First-principles data

PbFe2SnO6 (Fm-3m); AM05; mean density of states in a window of roughly ±0.2 eV centred on EF: 0.410 states/eV per atom; spin polarisation in the vicinity of the Fermi level: -1.67 %; largest atomic spin magnetic moment: 2.711 μB
Pb2ZrTiO6 (lead zirconium titanium oxide) (P4/mmm, No. 123), optimization started from an orthorhombic Pmmm cell; SevenNet-l3i5 (machine-learned potential); ΔE relative to P4/mmm: 0.00 meV/atom
TaZrCN (P3m1, No. 156); PBEsol; elastic constant C13: 99.12 GPa; elastic constant C33: 725.0 GPa; elastic constant C44: 76.98 GPa
AgO (silver oxide) (P42/mmc, No. 131), (001) in-plane biaxial strain of -0.8%; PBE (remark: without LO-TO splitting); highest Γ-point phonon frequency: 449 1/cm
AuAlCl2Br2 (Cm); HSE06; calculated smallest direct gap: 2.542 eV
Hf3ZrO8 (hafnium zirconium oxide) (P-42m, No. 111), +0.5% uniaxial strain parallel to [001]; PBE; average Poisson strain: -0.048 %
CuGeSb2S5 (P3m1); rev-vdW-DF2; mean density of states in a window of roughly ±0.2 eV centred on EF: 0.467 states/eV per atom
B6N5As (R32, No. 155); rev-vdW-DF2; conduction-band effective mass: 0.74 mₑ
HfZrTi2O8 (hafnium zirconium titanium oxide) (P2, No. 3); r2SCAN (remark: doubtful: it includes the strain energy of another functional's geometry); ΔHf: -3.6 eV atom⁻¹
MnB2VO6 (R-3, No. 148); MACE-MPA-0 (machine-learned potential); volume: 10 A^3/atom
Ca2Ta2O7 (calcium tantalum oxide) (Fd-3m, No. 227); CHGNet 0.3.0 (machine-learned potential); volume: 13 A^3/atom; vs measured: volume = 12.67 Å³/atom (diffraction)
Sn3GeO8 (Pmmm, No. 47), (001) in-plane biaxial strain of -1.5%; PBEsol; longest center-to-vertex distance in the Ge coordination polyhedron: 1.972 Å; (001) out-of-plane strain: 0.504 %
Lu2NbVO8 (lutetium niobium vanadium oxide) (I-4, No. 82); HSE03; calculated energy gap: 4.1 eV
KH2PO3Te (Cm, No. 8), -1.2% uniaxial strain parallel to [010]; r2SCAN; volume: 16 A^3/atom
MnS (P63/mmc); PBEsol (remark: not the ground state; doubtful); average Fermi velocity: 3.681 10⁵ m/s
L12 Ni3Ge, with the lattice vectors of Ni3Si; PBE; magnetic moment: 0.0 μB per atom
PbSe (lead selenide), nanosheet, ε_biax = +1% in plane; MACE-MPA-0 (machine-learned potential); strain-induced change in total energy: 2.053 meV/atom; average in-plane stress (tensile positive): 0.657 N/m
RuCoNiSi6 (I4mm), at 3 GPa; PBEsol; mean density of states in a window of roughly ±0.2 eV centred on EF: 0.350 states/eV per atom
Ag2CrFeO4 (silver chromium iron oxide) (C2, No. 5); r2SCAN; largest atomic spin magnetic moment: 4.120 μB
ZrTiSi4 (zirconium titanium silicide) (F222, No. 22), +3.38% [010]/[100] shear strain; PBE; mean nearest-neighbour (NN) spacing: 2.605 Å; min. Zr–1NN distance: 2.649 Å; longest center-to-vertex distance in the Zr coordination polyhedron: 2.893 Å
Zn2SSe (P3m1, No. 156), ordered P3m1 structure with 25% unlike-atom pairs; LDA (remark: doubtful: it includes the strain energy of another functional's geometry); E − E(P3m1 order, 38% unlike pairs): -0.241 meV/atom
Zr2Ti3N5 (zirconium titanium nitride) (C2/m, No. 12), +1% uniaxial strain parallel to [001]; PBEsol; mean density of states in a window of roughly ±0.2 eV centred on EF: 0.401 states/eV per atom; strain-induced change in total energy: 1.159 meV/atom; σ (uniaxial, tension positive): 3.618 GPa
AlBNAs (P-6m2, No. 187); rev-vdW-DF2; ΔHf: -0.2 eV atom⁻¹
HfZr3N4 (hafnium zirconium nitride) (Cmmm, No. 65); PET-OMat-S (machine-learned potential); volume: 12 A^3/atom
HfPtSi2 (Pmn21); r2SCAN; volume: 15 A^3/atom
RhIrAl2 intermetallic (P4/mmm, No. 123), with the lattice vectors of RhCoAl2; PBE; calculated energy gap: 0.0 eV
PbMn3SnO9 (lead manganese tin oxide) (Cc, No. 9); PBE+U; magnetic moment: 0.5 μB per atom
RuCo2PtSi8 (ruthenium cobalt platinum silicide) (P4/mmm, No. 123); PBEsol; mean density of states in a window of roughly ±0.4 eV centred on EF: 0.335 states/eV per atom
Y2RhZn intermetallic (P4/mmm, No. 123), (001) in-plane biaxial strain of +3%; PBE; lattice constant a: 3.611 Å; c-axis length: 6.802 Å; D_calc: 6.480 g cm⁻³; mean nearest-neighbour (NN) spacing: 3.047 Å; min. Y–1NN distance: 3.025 Å; (001) out-of-plane strain: -2.898 %
Lu4Ag2LiCuS8 (Cm), -1.5% biaxial strain in the (001) plane; PBEsol; hole effective mass (harmonic mean over directions): 0.523 mₑ; strain-induced change in total energy: 3.874 meV/atom; mean in-plane stress σ∥ (positive = tensile): -1.985 GPa
Hf3S4Se2 (P-3m1, No. 164); optB88-vdW (remark: doubtful: the gap is so narrow that the bands may be inverted); hole effective mass (harmonic mean over directions): 0.272 mₑ
Sb2RuFeO6 (R3); PBE (remark: doubtful); spin polarisation in the vicinity of the Fermi level: 33.70 %